First-principles data

NiSi in P213, on the lattice of IrSi; SevenNet-l3i5 (machine-learned potential); lowest optical phonon frequency at Γ (imaginary shown as negative) 50.92 cm-1
hexagonal CaPb2 in P63/mmc, using the CaIn2 cell parameters; r²SCAN; electronic DOS in a window of about ±0.4 eV centered on the Fermi energy 0.422 states/eV per atom
zinc-blende CdTe, uniaxial [001] strain of +1.2%; PBEsol; crystallographic density Dx 5.872 g/cm^3; avg. NN distance rNN 2.804 Å; shortest bond length from Te to its first coordination sphere 2.804 Å; longest Te–X distance (X = first-shell neighbor) 2.804 Å; mean lateral strain ε_lat -0.479 %; vs expt.: unstrained CdTe (cubic, F-43m): density 5.86 g/cm³
Sc3Al2N5 in R-3m, +0.75% uniaxial strain along [11-20]; PBE; unit cell dimension a 3.087 Å; lattice constant c 37.45 Å; crystallographic density Dx 4.152 g/cm^3; avg. NN distance rNN 2.146 Å; shortest bond length from N to its first coordination sphere 2.099 Å; longest N–X distance (X = first-shell neighbor) 2.228 Å
rhombohedral Na2TaNbO6 in R3; r²SCAN (remark: doubtful: it includes the strain energy of another functional's geometry); E_form -2.79 eV per atom
orthorhombic NbW3 in Cmmm; LDA+SOC; electronic DOS in a window of about ±0.2 eV centered on the Fermi energy 0.406 states/eV per atom; average electron speed at the Fermi level 7.003 10⁵ m/s
Ge9Sn2Si in Cm, +1.5% uniaxial strain along [001]; GFN1-xTB (tight binding); strain energy per atom 1.455 meV atom⁻¹; axial stress under uniaxial loading (tensile positive) 1.225 GPa
orthorhombic InSc3N4 in Pmm2, (001)-plane biaxial strain: +3%; r²SCAN; longest Sc–X distance (X = first-shell neighbor) 2.345 Å; lattice strain Δd/d0 of the (001) planes -3.507 %
As3Sb in Pm; PBEsol; shortest bond length from Sb to its first coordination sphere 2.714 Å; longest Sb–X distance (X = first-shell neighbor) 3.031 Å
trigonal GeBi3SbTe7 in P3m1; LDA; electron effective mass 0.13 m_0
FeVO4-II; PBE (remark: not the ground state); cell volume per atom 12.4 Å3/atom; vs expt.: volume 11.86 Å³/atom (diffraction)
tetragonal KNaNiF4 in I4mm, uniaxial [110] strain of -2%; PBEsol; cell volume per atom 13.7 Å3/atom
zinc-blende SiC, +1% equibiaxial strain in (001), other strain components zero; Tersoff (force field); strain energy per atom 3.415 meV atom⁻¹; direction-averaged in-plane stress σip (positive for tension) 5.314 GPa
tetragonal Sr2HfTiO6 in P4/m, uniaxial [001] strain of -1%; PBEsol; strain energy per atom 1.258 meV atom⁻¹; axial stress under uniaxial loading (tensile positive) -3.120 GPa
GaB2N3 in Cmcm; r²SCAN+rVV10; crystallographic density Dx 3.769 g/cm^3; avg. NN distance rNN 1.504 Å; unit cell dimension a 2.670 Å; b-axis length 14.53 Å; lattice constant c 6.059 Å; ⟨dNN⟩ (Ga site, 3-fold coordination) 1.798 Å
orthorhombic HfV3N4 in Cmmm; LDA; electronic DOS in a window of about ±0.2 eV centered on the Fermi energy 0.769 states/eV per atom; highest spin magnetic moment among all atomic sites 0.000 μB
trigonal LiMo3Se6 in P-3m1; GFN1-xTB (tight binding) (remark: doubtful: it relaxed to a cell whose proportions differ from the given one's by over 8%); lowest optical phonon frequency at Γ (imaginary shown as negative) 21.13 cm-1
tetragonal TiCo2Al in P4/mmm; PBE; total magnetic moment per atom 0.22 Bohr magnetons per atom; vs expt.: TiCo2Al (L2_1 Heusler, Fm-3m): saturation moment per atom 0.185 μB
monoclinic Hf3ZrN4 in C2/m, uniaxial [010] strain of -3%; r²SCAN; unit cell dimension a 10.75 Å; b-axis length 3.105 Å; lattice constant c 5.597 Å; crystallographic density Dx 12.34 g/cm^3; avg. NN distance rNN 2.235 Å; shortest bond length from N to its first coordination sphere 2.214 Å
hexagonal Co6ZrSiGe5 in P-6m2; PET-OMat-S (machine-learned potential); cell volume per atom 13.1 Å3/atom
hexagonal NbTiN2 in P-6; SevenNet-l3i5 (machine-learned potential); bulk modulus B0 226 GPa
alpha-NiS, (0001)-plane biaxial strain: +1.2%; PBE; lowest optical phonon frequency at Γ (imaginary shown as negative) 69.00 cm-1
monoclinic CoCu2 in C2/m; MACE-MPA-0 (machine-learned potential); Voigt–Reuss–Hill shear modulus 58.98 GPa; Hill Young's modulus EH 155.1 GPa
MnRhCd2 in Fm-3m; PBE; cell volume per atom 17.2 Å3/atom